Computed values

Crystal & Symmetry & System & Functional & Remark & Result & experimental value \\
\hline
hexagonal TiPdSn & P6_3/mmc & - & PBEsol & - & ρ(300 K) 35.2 μΩ·cm & - \\
tetragonal LiAlI4 & I-4 & -1.5% biaxial strain in the (100) plane, other dimensions held & WC & - & E_strained − E_unstrained 0.929 meV per atom; average in-plane stress (tensile positive) -0.230 GPa & - \\
MnS2 & R-3m & - & rVV10 & - & volume per atom 18.7 Å³ per atom & MnS2 (Pa-3): volume 18.76 Å³/atom (diffraction) \\
tetragonal ordered Mg1.5Cd1.5Pt2Au & I4/mmm & - & HSE06 & - & average DOS within approximately ±0.4 eV of the Fermi level 0.234 states/eV per atom; ω_max(Γ) of the simulation cell 265.8 cm-1 & - \\
tetragonal ordered Ti0.5Zr0.5SnSb & P4mm & - & vdW-DF3-opt1 & - & average DOS within approximately ±0.2 eV of the Fermi level 0.498 states/eV per atom & - \\
trigonal BaTaBiO6 & P312 & - & PBEsol & - & volume per atom 16.4 Å³ per atom & - \\
trigonal TaZrS3Te & P3m1 & - & HSE06+D3(BJ) & - & volume per atom 21.2 Å³ per atom & - \\
pyrite PdSe2 & - & - & SG4 & - & volume per atom 19.2 Å³ per atom & PdSe2 (Pbca): volume 21.20 Å³/atom (diffraction) \\
NiCuAg3 & Cm & - & PET-OMat-S (machine-learned potential) & - & bulk modulus 107 GPa & - \\
rhombohedral ordered Ti0.2Zr0.8 & R-3m & - & r2SCAN & without LO-TO splitting & highest phonon wavenumber at q = 0 (without LO–TO splitting) 150 cm-1 & - \\
La2TiNbGe2 & P-4m2 & +1% biaxial strain in the (001) plane & HISS & - & volume per atom 24.2 Å³ per atom & - \\
YNi3Au2 & P6/mmm & - & r2SCAN & - & ΔEf -0.34 eV atom⁻¹ & - \\